First-principles data

compound & space group & case & theory & remark & result & experiment \\
\hline
ω-Ta & - & - & rev-vdW-DF2 & - & wavenumber of the lowest-lying optical phonon at the Brillouin zone centre (negative if imaginary) -111.9 1/cm & - \\
NbFeTe$_4$ & P2/m & - & LDA & - & net magnetic moment μ 0.1 μ_B/atom & - \\
Ge$_3$Si & P3m1 & - & GGA-PBE & - & lattice constant a 3.998 angstrom; unit cell dimension c 6.593 angstrom; mass density 4.475 g/cm3; mean nearest-neighbour (NN) spacing 2.445 angstrom & - \\
GaZn$_2$AgO$_4$ & P2/m & -1.2% strain applied along the [001] axis & PET-OMat-S (machine-learned potential) & - & atomic volume 12 Å³/atom & - \\
RbOH & Cmcm & +2% biaxial strain in the (001) plane & r²SCAN & - & electron effective mass m* 0.46 m_0 & - \\
Pb$_2$F$_3$Cl & R3m & - & GGA-PBEsol & doubtful & direction-averaged hole mass m$_h$ (harmonic mean) 2.425 m_0 & - \\
normal spinel Al$_2$MgO$_4$ & - & (001)-plane biaxial strain: -1.5% & GGA-PBEsol & - & atomic volume 9 Å³/atom & unstrained Al2MgO4 (Fd-3m): volume 9.42 Å³/atom (diffraction) \\
CuCo & C2/m & -0.8% strain applied along the [100] axis & GGA-PBE & - & net magnetic moment μ 0.8 μ_B/atom & - \\
Ti$_3$ZrSi$_4$ & Cc & (001)-plane biaxial strain: +1.5%, cell clamped out of plane & GGA-PBE & - & density of states within about 0.4 eV of the Fermi energy 0.432 states/eV per atom; strain energy 7.296 meV atom⁻¹; average of the two in-plane principal stresses (tension taken as positive) 4.785 GPa & - \\
AlAuPt$_{10}$P$_2$ & Pmmm & - & MACE-MPA-0 (machine-learned potential) & - & compression modulus 217 GPa & - \\
PtZrS$_4$ & C2/m & uniaxial ε_[001] = +1.6%, ε$_⊥$ = 0 & PET-OMAD-S+D3(BJ) (machine-learned potential) & - & strain energy 1.737 meV atom⁻¹; longitudinal stress in uniaxial tension (+) or compression (−) 1.707 GPa & - \\
NiPtZr$_2$Si$_4$ & Pm & (001)-plane biaxial strain: +2% & GGA-PBE & - & lattice constant a 5.413 angstrom; b-axis lattice constant 4.055 angstrom; unit cell dimension c 5.672 angstrom; mass density 7.318 g/cm3; mean nearest-neighbour (NN) spacing 2.540 angstrom; shortest center-to-vertex distance in the Ni coordination polyhedron 2.416 angstrom & - \\
Mo$_4$NbLu & F$\bar{4}$3m & - & GGA-PBEsol & - & mass density 10.26 g/cm3; mean nearest-neighbour (NN) spacing 2.801 angstrom; lattice constant a 7.500 angstrom; average Lu-site bond length (16 nearest neighbors) 3.144 angstrom & - \\
GaAlN2 & Pmn21 & +1.6% biaxial strain in the (001) plane & HSE06@PBE & - & calculated band-gap energy 3.8 eV & - \\
Fe$_2$Se$_3$O$_9$ & P6$_3$/m & - & r²SCAN & - & max. atomic spin moment m$_s$ 4.130 Bohr magnetons & - \\
cubic Co$_3$O$_4$ & - & - & GGA-PBE & not the ground state & max. atomic spin moment m$_s$ 2.264 Bohr magnetons & ordered moment 3.25 μB (for Co, 4.2 K, Co2+ site) \\
GeZnO$_2$ & P4mm & - & rVV10 & doubtful & electron effective mass m* 0.98 m_0 & - \\
CdMnTe$_2$ & R3m & (10$\bar{1}$1)-layered antiferromagnetic order & GGA-PBEsol & - & mass density 5.542 g/cm3; mean nearest-neighbour (NN) spacing 2.700 angstrom & - \\
MnAl6 & Cmcm & +2.25% biaxial strain in the (001) plane & rSCAN & - & density of states within about 0.4 eV of the Fermi energy 0.322 states/eV per atom & - \\
TaAlN$_2$O & C2/m & (001)-plane biaxial strain: +2.4% & GGA-PBEsol & - & direction-averaged hole mass m$_h$ (harmonic mean) 0.831 m_0; strain energy 18.21 meV atom⁻¹; average of the two in-plane principal stresses (tension taken as positive) 10.22 GPa & - \\
ZnF2 & P6222 & - & GGA-PBEsol & without LO-TO splitting & ω$_{max}$(Γ) 607 1/cm & ZnF2 (rutile, P42/mnm): highest zone-centre phonon 522 cm⁻¹ (B2g Raman) \\
AlBiLa$_2$O$_6$ & Fm$\bar{3}$m & - & MACE-MPA-0 (machine-learned potential) & - & wavenumber of the lowest-lying optical phonon at the Brillouin zone centre (negative if imaginary) -264.5 1/cm & - \\
Na2TaNbO6 & R3 & -1.5% biaxial strain in the (0001) plane & GGA-PBE & doubtful & direction-averaged hole mass m$_h$ (harmonic mean) 2.536 m_0 & - \\
AlGaB2N4 & Amm2 & -2% uniaxial strain along [001] & GGA-PBEsol & - & electron effective mass m* 0.70 m_0 & - \\
VN & P6$_3$/mmc & (0001)-plane biaxial strain: +1% & GGA-PBEsol & - & strain component in the direction normal to (0001) -0.483 % & - \\
D023 Al$_3$Zr & - & (001)-plane biaxial strain: +2% & EAM (force field) & - & strain energy 0.561 meV atom⁻¹; average of the two in-plane principal stresses (tension taken as positive) 0.134 GPa & - \\
MoZnSr$_2$O$_6$ & Fm$\bar{3}$m & at 2.5 GPa & PET-MAD-S 1.6 (machine-learned potential) & - & wavenumber of the lowest-lying optical phonon at the Brillouin zone centre (negative if imaginary) -138.0 1/cm & - \\
ZnLiC$_{12}$ & P6/mmm & - & MACE-MPA-0 (machine-learned potential) & doubtful: it relaxed to a cell whose proportions differ from the given one's by over 8% & atomic volume 12 Å³/atom & - \\
GaPbPd$_5$ & R3m & - & SevenNet-l3i5 (machine-learned potential) & - & elastic stiffness coefficient c$_{11}$ 159.5 GPa; elastic stiffness coefficient c$_{12}$ 145.3 GPa; elastic stiffness coefficient c$_{13}$ 97.89 GPa; elastic stiffness coefficient c$_{33}$ 186.0 GPa; elastic stiffness coefficient c$_{44}$ 7.42 GPa & - \\
Ga2PAs & P-4m2 & +1% biaxial strain in the (100) plane, other dimensions held & r²SCAN & - & strain energy 2.609 meV atom⁻¹; average of the two in-plane principal stresses (tension taken as positive) 1.905 GPa & - \\
AuCo$_3$ & Pm$\bar{3}$m & +4.5% strain applied along the [111] axis & vdW-DF-C09 & - & calculated band-gap energy 0.0 eV & - \\
Ti$_6$HfN$_7$ & I4/mmm & (001)-plane biaxial strain: -1% & GFN1-xTB (tight binding) & - & strain energy 2.232 meV atom⁻¹; average of the two in-plane principal stresses (tension taken as positive) -4.611 GPa & - \\